K at the Al site of silica chabazite containing 0 Ge was studied in PBE-D4, where its Eb(N2) equals 27.1 kJ/mol, its Eb(CO2) equals 42.5 kJ/mol and its restricting pore diameter equals 3.3 Å. The (001) surface of Mg4Ir2Pt in I4/mmm was studied in RPBE (remark: relaxed again to a volume 10% larger than its try's), where its energy of hydrogen adsorption with the revised Perdew–Burke–Ernzerhof (RPBE) functional equals -0.37 eV, its energy of adsorption of CO (GGA-RPBE) equals -0.79 eV and its relative adsorption energy Ead(H) − Ead(CO) at the RPBE level equals 0.41 eV. Within r²SCAN, Ag4Ba4H2Pd9(0001) surface in R-3m, no. 166 is found to have a γ_surf of 0.33 J m-2. MoS4Tl2 in I-42m, no. 121 was studied in r2SCAN+rVV10, where its calculated bandgap equals 1.79 eV. Within r²SCAN, Gd3Pd in Pnma, no. 62 is found to have a formation energy per atom of -0.43 eV per atom. Br2Cs2I2Yb(111) surface in Cmmm, no. 65 was studied in r2SCAN+rVV10, where its γ_surf equals 0.35 J m-2. Within r²SCAN, ErAu2 in I4/mmm is found to have a formation energy per atom of -0.97 eV per atom. Within r2SCAN+rVV10, Ac2KPd2Pt(010) surface in Cmcm, no. 63 is found to have a workfunction of 1.86 eV. Ni3Pd2Sb6 in P3m1, no. 156 was studied in r²SCAN, where its formation energy per atom equals -0.26 eV per atom. Within r2SCAN+rVV10, the (103) surface of SrRh2Sb2 in I4/mmm is found to have a workfunction of 4.02 eV. Experimentally, ThN (Fm-3m) has a density of 11.9 g/cm³ and a cohesive energy of 1426 kJ/mol, or 7.39 eV per atom (heats of formation). NaCl-type thorium nitride was studied in r2SCAN+rVV10, where its ρ_calc equals 11.93 g/cc, its atomization energy per atom equals 7.42 eV per atom and its DOS at EF equals 0.503 per eV per atom. The H interstitial (H(i)) in DyPdTl in P-62m, no. 189 was studied in r²SCAN (remark: 4f moments left out), where its E_bind (single H interstitial) equals 0.39 eV, its lattice volume expansion due to a single hydrogen interstitial equals 3.3 Å3 and its ΔM_tot of the cell on adding one H atom equals 0.00 μ_B. +1.2%-strained Pt(111) with a subsurface Pd monolayer was studied in RPBE with the computational hydrogen electrode, where its ORR overpotential equals 0.545 V. ThNF (thorium nitride fluoride) in F-43m, no. 216 was studied in r²SCAN, where its magnetization M equals 0.00 μ_B/atom. Al2TeS2 in Cc was studied in r2SCAN+rVV10, where its ρ_calc equals 3.32 g/cc, its energy above the convex hull of competing phases equals 74 meV per atom and its atomization energy per atom equals 4.17 eV per atom. CsIn5Lu4(001) surface in P4/mmm, no. 123 was studied in GGA-PBE, where its workfunction equals 1.81 eV. the titanium Σ7(21-30) grain boundary co-doped with calcium and nickel was studied in PBE, where its grain-boundary energy γGB equals -0.308 J m-2 and its segregation energy E_seg equals -1.06 eV per solute. Within r2SCAN, the B-type NiSi2 contact to 3 × 10²⁰ cm⁻³ doped Si with 1/3 monolayer of As in atomic plane 0 is found to have an electron Schottky barrier of 0.306 eV, an energy depth of EF within the slab's own electronic bands of 0.00 eV and a log₁₀ ρc (p-type) of -8.60 Ω cm². Within r²SCAN, Al4SrTb in Imm2, no. 44 (remark: 4f moments left out; the magnetic order is undecided) is found to have a maximum local magnetic moment of 0.14 μ_B, a spontaneous magnetization of 0.05 T and an absolute value of the spin polarization at EF of 1 %. AuNa7O14Sc6 in P-1, no. 2 was studied in r²SCAN, where its formation energy per atom equals -2.74 eV per atom. Within r2SCAN+D4, SeTeTi in P3m1, no. 156 is found to have a barrier height for layer gliding of 2.30 meV/Å² and a sliding energy barrier (higher value if there are two interlayer gaps) of 2.30 meV/Å². Experiment gives EuS (Fm-3m) a volume of 26.58 Å³/atom (diffraction). Within HSE, rock-salt EuS in Fm-3m is found to have a mean atomic volume of 26.6 Å3/atom. The H interstitial (H(i)) in CaGa2Ni4 in P4_2/mnm, no. 136 was studied in r²SCAN, where its E_bind (single H interstitial) equals 0.32 eV, its lattice volume expansion due to a single hydrogen interstitial equals 1.8 Å3 and its ΔM_tot of the cell on adding one H atom equals 0.00 μ_B. Si: the Si(001) surface with 3 Ge added, structure 6394f3 was studied in r²SCAN, where its energy relative to the starting structure equals -0.40 eV.